Calculated properties

[r²SCAN] chalcopyrite AgGaSe2 (I-42d): average volume per atom = 24.9 Å^3/atom; vs observed: volume = 24.42 Å³/atom (diffraction)
[GGA-PBE] vacancy-ordered double perovskite Rb2TeCl6 (Fm-3m), -1.2% biaxial strain in the (001) plane: average volume per atom = 32.1 Å^3/atom; vs observed: unstrained Rb2TeCl6 (Fm-3m): volume = 29.77 Å³/atom (diffraction)
[GGA-PBEsol] cubic Co (cobalt) (Fm-3m), -1.5% [110] uniaxial strain, lateral dimensions fixed: mean NN distance = 2.411 Å, shortest Co–neighbor distance in the first coordination shell = 2.411 Å, longest center-to-vertex distance in the Co coordination polyhedron = 2.448 Å
[GGA-PBE] monoclinic WO2 (tungsten dioxide) (P2_1/c): average volume per atom = 10.3 Å^3/atom; vs observed: volume = 11.09 Å³/atom (diffraction)
[r²SCAN] C49 hafnium disilicide: enthalpy of formation = -0.56 eV per atom
[GGA-PBE] rhombohedral ZrSn3S8 (R-3m): electron effective mass m* = 0.43 m₀
[GGA-PBEsol] tetragonal PbSnTe2 (P4/mmm), -0.75% axial strain in the [100] direction: unit-cell edge length c = 6.371 Å, density = 7.487 g/cm³, mean NN distance = 3.180 Å, shortest Sn–neighbor distance in the first coordination shell = 3.180 Å, longest center-to-vertex distance in the Sn coordination polyhedron = 3.186 Å, avg. transverse strain εT = 0.234 %
[SevenNet-l3i5 (machine-learned potential)] trigonal PdNiSi (P3m1), +0.5% axial strain in the [1-100] direction: strain energy = 0.061 meV atom⁻¹, uniaxial stress σ (positive in tension) = 0.274 GPa
[SevenNet-0 (machine-learned potential)] AuNiSe2 (Amm2), at 6 GPa: average volume per atom = 20.4 Å^3/atom
[PET-OMat-S (machine-learned potential)] hexagonal RhSn (P6_3/mmc): enthalpy of formation = -0.45 eV per atom
[PBEsol+D3] hexagonal zinc selenide, ε_biax = +2.4% in the (10-10) plane: strain energy = 8.478 meV atom⁻¹, average in-plane normal stress (+ tensile, − compressive) = 2.474 GPa
[GGA-PBEsol] rocksalt zirconium nitride: C44 = 126.4 GPa, Poisson's ratio (Hill) = 0.248, longitudinal sound velocity vl (polycrystalline) = 8.123 km/s, polycrystalline shear wave velocity = 4.702 km/s, Debye temperature from elastic constants = 682.3 K; vs observed: C44 = 138 GPa (rock salt), Poisson's ratio = 0.25, Debye temperature = 515 K (B1, calorimetric, computed per mole of metal atoms, not per mole of all atoms, low-temperature specific heat)